Simulation summary

| Crystal | Space group | Case | measured | Method | Remark | Highest optical phonon frequency at Γ [1/cm] |
|---|---|---|---|---|---|---|
| Zr2FeGe | P21/m, No. 11 | - | - | SevenNet-0 (machine-learned potential) | without LO-TO splitting | 258 |
| LaCuAl2Ga | I4mm, No. 107 | (001) plane strained biaxially by +1.5% | - | PBEsol | without LO-TO splitting | 297 |
| TaC | Cmcm | - | - | PBEsol | without LO-TO splitting | 616 |
| H3SBr | R3m, No. 160 | under uniaxial strain of -3% in the [1-100] direction | - | BEEF-vdW | doubtful: it relaxed to a cell whose proportions differ from the given one's by over 8%; without LO-TO splitting | 2190 |
| Ge3Si2C | P3m1, No. 156 | (10-10) plane strained biaxially by +1% | - | r2SCAN | without LO-TO splitting | 735 |
| Hf2Sn3S10 | P-3m1, No. 164 | - | - | rVV10 | without LO-TO splitting | 337 |
| Mg4NbO5 | I4/m | - | - | PBEsol | without LO-TO splitting | 559 |
| Ba2Sn | I4/mmm | - | - | r2SCAN | doubtful: it relaxed to a cell whose proportions differ from the given one's by over 8%; without LO-TO splitting | 95 |
| Zn2Sn2SSe2Te | Pmm2 | - | - | PET-MAD-S 1.6 (machine-learned potential) | without LO-TO splitting | 205 |
| RbKAuP | Ama2, No. 40 | - | - | r2SCAN | without LO-TO splitting | 311 |
| BaSrZnGe | Amm2, No. 38 | - | - | HSE12s | without LO-TO splitting | 166 |
| Pt5Zn | Cmmm, No. 65 | - | - | HSE06 | without LO-TO splitting | 196 |
| TaW4 | I4/mmm | - | - | EAM (force field) | without LO-TO splitting | 182 |
| Na2HgTe2 | I4/mmm, No. 139 | - | - | PBEsol+D3(BJ) | without LO-TO splitting | 213 |
| La3As2Te | Immm, No. 71 | - | - | HSE06 | without LO-TO splitting | 174 |
| Al5C3N | P63mc, No. 186 | (10-10) plane strained biaxially by -3% | unstrained Al5C3N (P63mc): highest zone-centre phonon 855 cm⁻¹ (powder, Raman backscattering) | PBEsol | without LO-TO splitting | 932 |